Computed values

With HSE06, we obtain for Y6P2Te3Se (C2/m) a calculated electronic band gap of 0.0 eV. Calculations on monoclinic C6ON4 (P21/c, #14) with HSE06 yield a calculated electronic band gap of 5.8 eV. Calculations on monoclinic BaLaMnTe4 (P21/m, #11) with r2SCAN+rVV10 yield a calculated electronic band gap of 0.5 eV. With r2SCAN, we obtain for FrCuO2 (Cmcm) a calculated electronic band gap of 1.3 eV. With HSE06, we obtain for monoclinic SrGeRuO5 (C2/c, #15) a calculated electronic band gap of 2.0 eV. Calculations on Sr2Fe2O5 (Pbam) with HSE06 yield a calculated electronic band gap of 3.8 eV. Measurements on Sr2Fe2O5 (Ima2) find a band gap of 2.0 eV (film, optical transmission edge). With HSE06, we obtain for monoclinic ScRu2In (Cm, #8) a calculated electronic band gap of 0.0 eV. With r2SCAN+rVV10, we obtain for tetragonal BaAg2S2 (I41/amd, #141) a calculated electronic band gap of 2.4 eV.